Computed values

With PET-OMat-S+D3(BJ) (machine-learned potential), we obtain for triclinic WFeCl$_7$ (P1) a bulk modulus of 14 GPa.
Calculations on monoclinic Ag$_2$Ba$_3$P$_4$ (C2/m) with PET-MAD-S 1.6 (machine-learned potential) yield a bulk modulus of 54 GPa.
Calculations on Y3Li4Ge4 (Immm) (on the lattice of Y3Cu4Ge4) with PBEsol yield a bulk modulus of 85 GPa.
Calculations on tetragonal Mn$_2$P (I4/mcm) with MACE-MPA-0 (machine-learned potential) yield a bulk modulus of 167 GPa.
Calculations on hexagonal ordered Mg$_{0.5}$Zn$_{0.5}$Se (P$\bar{6}$m2) with PBEsol+D3(BJ) yield a bulk modulus of 62 GPa.
With r²SCAN, we obtain for Ni2AgSb (P4/mmm) a bulk modulus of 142 GPa.
With r²SCAN, we obtain for TiW6Al (R-3m) a bulk modulus of 259 GPa.
Calculations on TaCo7 (Fm-3m) with EAM (force field) yield a bulk modulus of 184 GPa.
Calculations on AlPSnS (P3m1) with rev-vdW-DF2 yield a bulk modulus of 33 GPa.
With MACE-MPA-0 (machine-learned potential), we obtain for Zr3Ta3In2 (I4mm) a bulk modulus of 109 GPa.
With HSE06, we obtain for YScTl2S4 (P2/m) a bulk modulus of 51 GPa.
With PET-OMat-S (machine-learned potential), we obtain for NaHg2GaS4 (P1) a bulk modulus of 42 GPa.
With MACE-MPA-0+D3(BJ) (machine-learned potential), we obtain for Bi2LaInO6 (R3) a bulk modulus of 84 GPa.
Calculations on hexagonal LuKO$_2$ (P6$_3$/mmc) (external pressure of 10 GPa) with HSE06 yield a bulk modulus of 132 GPa.
With r²SCAN, we obtain for monoclinic CdAgSr$_2$ (P2$_1$/m) a bulk modulus of 27 GPa.
With PBEsol, we obtain for FeRhPt (I4mm) (remark: not the ground state) a bulk modulus of 237 GPa.
Calculations on trigonal PtNiCo$_8$ (P3m1) with EAM (force field) yield a bulk modulus of 184 GPa.
Calculations on hexagonal ScSb (P6$_3$/mmc) (wurtzite input cell) with SevenNet-0 (machine-learned potential) yield a bulk modulus of 53 GPa. Experimentally, ScSb (Fm-3m) has a bulk modulus of 58 GPa (powder, synchrotron X-ray diffraction under pressure).
Calculations on Ba2Ca4TiO8 (I4/mmm) with rigid-ion Morse (force field) yield a bulk modulus of 78 GPa.
Calculations on rhombohedral InCd$_2$SbO$_6$ (R3) with optPBE-vdW yield a bulk modulus of 138 GPa.
Calculations on SrPdAl3 (I4mm) with PBEsol yield a bulk modulus of 74 GPa.
Calculations on monoclinic CBr$_3$F$_3$Si (C2/m) with rVV10 yield a bulk modulus of 10 GPa.
Calculations on Ta4TiFe (C2/m) with SevenNet-0 (machine-learned potential) yield a bulk modulus of 198 GPa.
With MACE-MPA-0 (machine-learned potential), we obtain for WCdBa2O6 (#225) (with the lattice vectors of Ba2MnWO6) a bulk modulus of 138 GPa.
With PET-OMat-S (machine-learned potential), we obtain for Hf2PtNi (P21/m) a bulk modulus of 165 GPa.
Calculations on Pb6Se5Te (P-3m1) with PET-OMAD-S (machine-learned potential) yield a bulk modulus of 46 GPa.
With SevenNet-l3i5 (machine-learned potential), we obtain for orthorhombic ordered Mg$_3$Si$_{0.5}$Ge$_{1.5}$ (Immm) a bulk modulus of 52 GPa.
With HSE06, we obtain for rhombohedral CuCd$_6$ (R$\bar{3}$) a bulk modulus of 49 GPa.
With MACE-MPA-0 (machine-learned potential), we obtain for rhombohedral VNiSc$_2$O$_6$ (R3) a bulk modulus of 177 GPa.
Calculations on orthorhombic AlIr$_2$Pt$_3$ (Cmmm) with PBEsol yield a bulk modulus of 282 GPa.
With PBEsol, we obtain for cubic Mn$_3$Se$_4$ (Fd$\bar{3}$m) a bulk modulus of 52 GPa.
With EAM (force field), we obtain for TiFe3Al2 (P4/mmm) a bulk modulus of 87 GPa.